HSE06 hybrid DFT run on Si6ICl2 (C2/m) finished: calculated minimum direct band gap = 2.26 eV
r2SCANh run on Cd2TlAsTe (P3m1) finished: calculated minimum direct band gap = 1.01 eV, mass per unit volume = 6.99 g/cm^3
HSE06 hybrid DFT run on Ba5Nb4O15 (P-3m1) finished: calculated minimum direct band gap = 4.16 eV [experimental value: smallest direct gap = 3.9 eV (powder, diffuse reflectance)]
HSE06 hybrid DFT run on RaB2S4 (P4/n) finished: calculated minimum direct band gap = 4.06 eV
HSE06 hybrid DFT run on NaAsF6 (R-3) finished: calculated minimum direct band gap = 8.31 eV, mass per unit volume = 2.83 g/cm^3
HSE06 hybrid DFT run on SrMgSn2O6 (R3) finished: calculated minimum direct band gap = 4.97 eV, mass per unit volume = 5.00 g/cm^3
HSE06 hybrid DFT run on KMgHF2 (Pmma) finished: calculated minimum direct band gap = 6.16 eV
HSE06 hybrid DFT run on KSnP (R3m) finished: calculated minimum direct band gap = 1.57 eV
HSE06 hybrid DFT run on Sr3Hf2(CN2)7 (C2221) finished: calculated minimum direct band gap = 4.23 eV
HSE06 hybrid DFT run on CaSi(BO3)2 (R-3) finished: calculated minimum direct band gap = 8.02 eV, mass per unit volume = 3.27 g/cm^3, energy above the lowest-energy combination of other phases = 82 meV atom⁻¹
HSE06 hybrid DFT run on Lu2O2Te (P-3m1) finished: calculated minimum direct band gap = 1.19 eV
HSE06 hybrid DFT run on HfP2S6 (Fdd2) finished: calculated minimum direct band gap = 3.36 eV
HSE06 hybrid DFT run on LiAu3Te2 (R-3m) finished: calculated minimum direct band gap = 2.13 eV, calculated Eg^SOC = 1.67 eV
HSE06 hybrid DFT run on LiBiMgO4 (Imma) finished: calculated minimum direct band gap = 2.64 eV
HSE06 hybrid DFT run on AgBiS2 (R-3m) finished: calculated minimum direct band gap = 1.83 eV
r2SCAN meta-GGA run on AlPS4 (P-42c) finished: calculated minimum direct band gap = 3.35 eV
HSE06 hybrid DFT run on Li2ZnGe (F-43m) finished: calculated minimum direct band gap = 1.24 eV, mass per unit volume = 4.40 g/cm^3, energy above the lowest-energy combination of other phases = 16 meV atom⁻¹ [experimental value: Li2ZnGe (low-temperature β, Li2ZnSi type, P-3m1): density = 3.77 g/cm³ (X-ray density, X-ray diffraction)]
r2SCAN meta-GGA run on CdZn(SCN)4 (P1) finished: calculated minimum direct band gap = 3.93 eV
HSE06 hybrid DFT run on Cs2PaTaO6 (Fm-3m) finished: calculated minimum direct band gap = 4.63 eV
HSE06+D3 run on BiBr3 (Cmcm) finished: calculated minimum direct band gap = 2.91 eV, mass per unit volume = 6.55 g/cm^3, energy above the lowest-energy combination of other phases = 10 meV atom⁻¹ [experimental value: BiBr3 (P21/c): density = 5720 kg/m³ (298 K)]
HSE06 hybrid DFT run on Ca2P2O7 (C2/m) finished: calculated minimum direct band gap = 7.40 eV, mass per unit volume = 2.92 g/cm^3 [experimental value: Ca2P2O7 (phase not stated): density = 3.09 g/cm³ (288 to 298 K)]
HSE06 hybrid DFT run on AlAsO4 (I-4) finished: calculated minimum direct band gap = 6.59 eV, mass per unit volume = 2.73 g/cm^3, energy above the lowest-energy combination of other phases = -123 meV atom⁻¹ [experimental value: AlAsO4 (alarsite, P3121): density = 3.32 g/cm³]
r2SCAN+rVV10 run on MoB2O6 (Cm) finished: calculated minimum direct band gap = 3.33 eV
HSE06 hybrid DFT run on PbSnS2 (Pmn21) finished: calculated minimum direct band gap = 0.10 eV
HSE06 hybrid DFT run on AlI3 (P21/c) finished: calculated minimum direct band gap = 4.01 eV
HSE06 hybrid DFT run on Na3TlF6 (P21/c) finished: calculated minimum direct band gap = 5.56 eV
HSE06 hybrid DFT run on Cd(OH)Cl (P3m1) finished: calculated minimum direct band gap = 4.20 eV
HSE06 hybrid DFT run on NaSi2N3 (Cmc21) finished: calculated minimum direct band gap = 5.84 eV, mass per unit volume = 3.19 g/cm^3, energy above the lowest-energy combination of other phases = -126 meV atom⁻¹
HSE06 hybrid DFT run on BaZnPF (P4/nmm) finished: calculated minimum direct band gap = 1.24 eV, mass per unit volume = 5.11 g/cm^3, energy above the lowest-energy combination of other phases = -8 meV atom⁻¹
HSE06 hybrid DFT run on BaGaSnH (P3m1) finished: calculated minimum direct band gap = 0.82 eV
r2SCAN+rVV10 run on Tl4V2O7 (P63mc) finished: calculated minimum direct band gap = 2.95 eV
HSE06 hybrid DFT run on LiInH4 (I41/a) finished: calculated minimum direct band gap = 3.92 eV